Calculated properties

Task: estimate the r²SCAN result for MoSi2-type FeAl₂.
Answer: maximum local magnetic moment 0.90 Bohr magnetons, magnetisation μ0M 0.00 T, absolute value of the spin polarization at EF 0.00 % and energy of the lowest non-ferromagnetic order relative to the ferromagnetic state -18 meV per magnetic atom

Q: What does r²SCAN give for Cs3Rb(O2)4 (I-42m) (remark: the magnetic order is undecided)?
A: The maximum local magnetic moment is 0.32 Bohr magnetons, the magnetisation μ0M is 0.00 T and the energy of the lowest non-ferromagnetic order relative to the ferromagnetic state is -1 meV per magnetic atom.

Task: estimate the r²SCAN result for Y₃Ni (Pnma, no. 62).
Answer: maximum local magnetic moment 0.08 Bohr magnetons, magnetisation μ0M 0.08 T, absolute value of the spin polarization at EF 5 % and energy of the lowest non-ferromagnetic order relative to the ferromagnetic state 7 meV per magnetic atom

Task: estimate the r²SCAN result for A15 V₃Pd (Pm-3n, no. 223).
Answer: maximum local magnetic moment 0.91 Bohr magnetons, magnetisation μ0M 0.00 T, absolute value of the spin polarization at EF 0.00 % and energy of the lowest non-ferromagnetic order relative to the ferromagnetic state -37 meV per magnetic atom

Task: estimate the HSE result for Mg₄InAl₃Cr₄S₁₆ (P2/m, no. 10).
Answer: maximum local magnetic moment 2.85 Bohr magnetons, magnetisation μ0M 0.00 T and energy of the lowest non-ferromagnetic order relative to the ferromagnetic state -6 meV per magnetic atom

Task: estimate the r²SCAN+U result for MnV2O5 (Cmcm).
Answer: maximum local magnetic moment 4.10 Bohr magnetons, magnetisation μ0M 0.00 T and energy of the lowest non-ferromagnetic order relative to the ferromagnetic state -7 meV per magnetic atom

Q: What does r²SCAN give for CrTi₁₅N₁₆ (Im-3m, no. 229)?
A: The maximum local magnetic moment is 2.22 Bohr magnetons, the magnetisation μ0M is 0.00 T, the absolute value of the spin polarization at EF is 0.00 % and the energy of the lowest non-ferromagnetic order relative to the ferromagnetic state is -12 meV per magnetic atom.

Task: estimate the r²SCAN result for GdNiGa₃Ge (I4mm, no. 107).
Answer: maximum local magnetic moment 7.08 Bohr magnetons, magnetisation μ0M 0.00 T, absolute value of the spin polarization at EF 0.00 % and energy of the lowest non-ferromagnetic order relative to the ferromagnetic state -11 meV per magnetic atom

Q: What does r²SCAN+rVV10 give for AgSb2F12 (P-1) (remark: the magnetic order is undecided)?
A: The maximum local magnetic moment is 0.62 Bohr magnetons, the magnetisation μ0M is 0.00 T and the energy of the lowest non-ferromagnetic order relative to the ferromagnetic state is 0.0 meV per magnetic atom.

Task: estimate the r²SCAN+rVV10 result for Sc₅Te₄ (I4/m, no. 87) (remark: the magnetic order is undecided).
Answer: maximum local magnetic moment 0.63 Bohr magnetons, magnetisation μ0M 0.21 T, absolute value of the spin polarization at EF 29 % and energy of the lowest non-ferromagnetic order relative to the ferromagnetic state 4 meV per magnetic atom

Q: What does r²SCAN give for Fe₂Ni₅ (C2/c, no. 15)?
A: The maximum local magnetic moment is 3.08 Bohr magnetons, the magnetisation μ0M is 1.46 T, the absolute value of the spin polarization at EF is 67 % and the energy of the lowest non-ferromagnetic order relative to the ferromagnetic state is 46 meV per magnetic atom.

Task: estimate the r²SCAN result for RbO₃ (P2₁, no. 4).
Answer: maximum local magnetic moment 0.29 Bohr magnetons, magnetisation μ0M 0.00 T and energy of the lowest non-ferromagnetic order relative to the ferromagnetic state -1 meV per magnetic atom

Q: What does r²SCAN give for Co7Al3 (C2/m)?
A: The maximum local magnetic moment is 2.19 Bohr magnetons, the magnetisation μ0M is 1.08 T, the absolute value of the spin polarization at EF is 37 % and the energy of the lowest non-ferromagnetic order relative to the ferromagnetic state is 45 meV per magnetic atom.

Task: estimate the r²SCAN result for CuIrO₄ (Cmmm, no. 65).
Answer: maximum local magnetic moment 0.67 Bohr magnetons, magnetisation μ0M 0.00 T, absolute value of the spin polarization at EF 0.00 % and energy of the lowest non-ferromagnetic order relative to the ferromagnetic state -33 meV per magnetic atom

Q: What does r²SCAN give for Sr₄Cu₂O₇ (C2/m, no. 12)?
A: The maximum local magnetic moment is 0.24 Bohr magnetons, the magnetisation μ0M is 0.00 T, the absolute value of the spin polarization at EF is 0.00 % and the energy of the lowest non-ferromagnetic order relative to the ferromagnetic state is -15 meV per magnetic atom.

Task: estimate the r²SCAN result for La7Ge3 (P63mc).
Answer: maximum local magnetic moment 0.30 Bohr magnetons, magnetisation μ0M 0.00 T, absolute value of the spin polarization at EF 0.00 % and energy of the lowest non-ferromagnetic order relative to the ferromagnetic state -169 meV per magnetic atom

Q: What does r²SCAN give for Sr₇MnRu₈F₄₈ (P1, no. 1) (remark: the magnetic order is undecided)?
A: The maximum local magnetic moment is 4.21 Bohr magnetons, the magnetisation μ0M is 0.15 T and the energy of the lowest non-ferromagnetic order relative to the ferromagnetic state is -1 meV per magnetic atom.

Q: What does r²SCAN+rVV10 give for olivine LiNiPO₄?
A: The maximum local magnetic moment is 1.67 Bohr magnetons, the magnetisation μ0M is 0.00 T and the energy of the lowest non-ferromagnetic order relative to the ferromagnetic state is -14 meV per magnetic atom.
As measured, it has an ordered moment of 2.2 μB (olivine, for Ni).

Task: estimate the r²SCAN+rVV10 result for Bi₅Zr₂O₁₂ (C2/m, no. 12) (remark: the magnetic order is undecided).
Answer: maximum local magnetic moment 0.14 Bohr magnetons, magnetisation μ0M 0.04 T, absolute value of the spin polarization at EF 3 % and energy of the lowest non-ferromagnetic order relative to the ferromagnetic state 2 meV per magnetic atom

Task: estimate the r²SCAN result for YbNiAl₂ (Cmcm, no. 63) (remark: the magnetic order is undecided).
Answer: maximum local magnetic moment 0.30 Bohr magnetons, magnetisation μ0M 0.00 T, absolute value of the spin polarization at EF 0.00 % and energy of the lowest non-ferromagnetic order relative to the ferromagnetic state -1 meV per magnetic atom

Q: What does r²SCAN+U give for spinel Cu₂GeO₄?
A: The maximum local magnetic moment is 0.71 Bohr magnetons, the magnetisation μ0M is 0.00 T and the energy of the lowest non-ferromagnetic order relative to the ferromagnetic state is -13 meV per magnetic atom.
Experimentally, it has an ordered moment of 0.89 μB (for Cu, 2 K, neutron powder diffraction).

Q: What does r²SCAN0 give for Y₈RuSi₇O₂₈ (Cm, no. 8)?
A: The maximum local magnetic moment is 1.07 Bohr magnetons and the magnetisation μ0M is 0.04 T.

Task: estimate the r²SCAN+rVV10 result for Ba5La3Ga4O16 (P1) (remark: the magnetic order is undecided).
Answer: maximum local magnetic moment 0.11 Bohr magnetons, magnetisation μ0M 0.03 T, absolute value of the spin polarization at EF 79 % and energy of the lowest non-ferromagnetic order relative to the ferromagnetic state 3 meV per magnetic atom

Task: estimate the r²SCAN result for Hf4Mn2In5 (Pbam).
Answer: maximum local magnetic moment 2.94 Bohr magnetons, magnetisation μ0M 0.19 T, absolute value of the spin polarization at EF 21 % and energy of the lowest non-ferromagnetic order relative to the ferromagnetic state 12 meV per magnetic atom